[r2SCAN+rVV10] yellow TlI: phonon cutoff frequency = 95 cm-1, maximum ωLO(Γ) = 95 cm-1, average phonon wavenumber = 51 cm-1, θD (from mean phonon frequency) = 97 K, maximum phonon gap width Δω_max = 0 cm-1, zero-point vibrational energy = 9.4 meV per atom; vs experiment: Debye temperature 103 K (polycrystal, calorimetric, specific heat at 1.7-20 K)
[DFT-r2SCAN] ThIr3B2 [P6/mmm]: phonon cutoff frequency = 681 cm-1, average phonon wavenumber = 222 cm-1, θD (from mean phonon frequency) = 425 K, maximum phonon gap width Δω_max = 22 cm-1, zero-point vibrational energy = 41.2 meV per atom, heat capacity per unit mass at constant volume and 298 K = 0.158 J g⁻¹ K⁻¹